Within r²SCAN, BRu₃V (Pm3̄m, cubic) is found to have a volume per atom of 13 Å^3/atom.

Within optB88-vdW, SnWMoTe6 (Cm) is found to have a formation energy from the elements of 0.0 eV/atom.

Within LDA, C54 Al₂Ru (under an applied pressure of 8 GPa) (remark: doubtful: the gap is so narrow that the bands may be crossed or inverted) is found to have a calculated smallest valence-to-conduction band gap at the same k-point of 1.316 eV.

aluminum phosphide (AlP) (P4₂/mnm, tetragonal) was studied in TM, where its volume per atom equals 21 Å^3/atom.

Mo₄RuV (P4/mmm, tetragonal) (cell parameters taken from Nb₄VRu) was studied in optPBE-vdW, where its mean density of states in a window of roughly ±0.2 eV centred on EF equals 1.072 states/eV per atom.

Ba₄MgTe₅ (I4/mmm, tetragonal) was studied in r²SCAN (remark: without LO-TO splitting), where its top zone-centre optical mode equals 189 cm⁻¹.

Within PET-OMat-S (machine-learned potential), Hf2ZrPt3Zn3 (Amm2) is found to have a vt (polycrystal) of 2.045 km s⁻¹ and an elastic Debye temperature θD of 263.5 K.

As₂SiSr (I4̄2d, tetragonal) was studied in LDA, where its direction-averaged hole mass mh (harmonic mean) equals 0.232 m₀.

Cu2ZnCdV2O8 (C2/m) was studied in r2SCAN+D3(BJ) (remark: doubtful), where its average ε∞ equals 6.157 and its zero-frequency electronic refractive index (directional average) equals 2.481.

Within HSE06, Mn₂W (Fd3̄m, cubic) (remark: without LO-TO splitting) is found to have a top zone-centre optical mode of 241 cm⁻¹.

MgZnCdSe2Te (P1) was studied in PET-OMAD-S (machine-learned potential), where its formation energy from the elements equals -0.7 eV/atom.

W3TiSe4Te4 (Pmm2) was studied in TM, where its mean density of states in a window of roughly ±0.4 eV centred on EF equals 0.395 states/eV per atom.

Within HSE06, Ag₂Cu₂Sn (I4mm, tetragonal) is found to have a mean density of states in a window of roughly ±0.2 eV centred on EF of 0.241 states/eV per atom.

lanthanum oxyiodide (LaOI) (P4/nmm, tetragonal) was studied in r2SCAN+D4, where its calculated smallest valence-to-conduction band gap at the same k-point equals 3.780 eV. Measurements on it find a band gap of 4.82 eV (powder, diffuse reflectance).

Within PBEsol, TiVN (P4/mmm) is found to have a formation energy from the elements of -1.2 eV/atom.

Within r²SCAN, Mo2RuRh3Si2 (I4mm) (-2.4% uniaxial strain along [110]) is found to have a mean density of states in a window of roughly ±0.2 eV centred on EF of 0.420 states/eV per atom, an energy difference ΔE with respect to the unstrained lattice of 11.84 meV/atom and a uniaxial tensile stress (negative in compression) of -12.12 GPa.